First-principles data

| Formula | Space group | Case | experimental value | Method | K_0 [GPa] |
|---|---|---|---|---|---|
| zirconium tin nitride ZrSn5N8 | R-3m | - | - | PET-OMat-S (machine-learned potential) | 160 |
| Sc4RuAg3 intermetallic | P4/mmm | - | - | PBEsol | 103 |
| FePtAl | P63/mmc | - | - | r2SCAN | 176 |
| SrGd2NiO5 | Immm | - | - | rigid-ion Morse (force field) | 107 |
| cadmium mercury zinc telluride Cd2Hg2ZnTe5 | I-4m2 | - | - | MACE-MPA-0 (machine-learned potential) | 37 |
| Zn2Ca3BaN2As2 | Pm | - | - | PET-OMat-S (machine-learned potential) | 53 |
| molybdenum sulfide MoS2 | R-3m | on the lattice of NbS2 | unstrained MoS2 (P63/mmc): bulk modulus = 53.4 GPa (powder, energy-dispersive synchrotron XRD in a diamond anvil cell) | GFN1-xTB (tight binding) | 82 |
| beryllium magnesium telluride BeMg6Te7 | R3 | - | - | PBEsol | 39 |